Computed values

1. Ba2Mg(CO3)2(C2O4) [P-1]: PBE0 E_f -2.08 eV/atom
2. NaPbSbTe3 [Cc]: r2SCAN+rVV10 E_f -0.51 eV/atom
3. Mg2Si (magnesium silicide) [Fm-3m]: PBE E_f -0.16 eV/atom; vs observed: formation enthalpy -67 kJ/mol
4. Hf3Te2S2Br4 [P2/m]: r2SCAN E_f -1.47 eV/atom
5. Sr2TeBr2 [P-3m1]: r2SCAN+rVV10 E_f -2.24 eV/atom
6. PrSbTe [I4/mmm]: PBE E_f -1.17 eV/atom
7. La3NbSb5 [P-62m], without spin polarization: r2SCAN E_f -1.07 eV/atom
8. Hf2Ir6B7 [P-3]: PBE E_f -0.54 eV/atom
9. Mg2WTe2Cl4 [R3m]: r2SCAN E_f -1.46 eV/atom
10. SrAgSF [P4/nmm]: r2SCAN+rVV10 E_f -2.30 eV/atom
11. CsPb [P4_2/nnm]: r2SCAN E_f -0.22 eV/atom
12. Bi7O12 [R-3]: r2SCAN E_f -1.16 eV/atom
13. CoMnS2 [R3m]: r2SCAN E_f -0.79 eV/atom
14. Pb3Zr2S3 [P-6m2], no spin: r2SCAN E_f -1.09 eV/atom
15. LuAgAs2 [P4/nmm]: r2SCAN E_f -0.76 eV/atom
16. Ca2CdP2 [Cmc2_1]: HSE06 E_f -1.01 eV/atom
17. TlInTeSe [Fmmm]: rev-vdW-DF2 E_f -0.42 eV/atom
18. Na2ZnS2 [P-42m]: r2SCAN+rVV10 E_f -1.01 eV/atom
19. CuBS2 [P-4m2]: PBE E_f -0.26 eV/atom
20. NiMnS2 [Pnnm]: r2SCAN E_f -0.77 eV/atom
21. Zn2P2S6 [C2/m]: r2SCANh E_f -0.55 eV/atom
22. Bi2NiTiO6 [Pc]: r2SCAN+U E_f -1.92 eV/atom
23. HgCoAlO4 [Imma]: PBE E_f -1.45 eV/atom
24. Cs2ZnGeO4 [Pc], no spin: r2SCAN+U E_f -1.90 eV/atom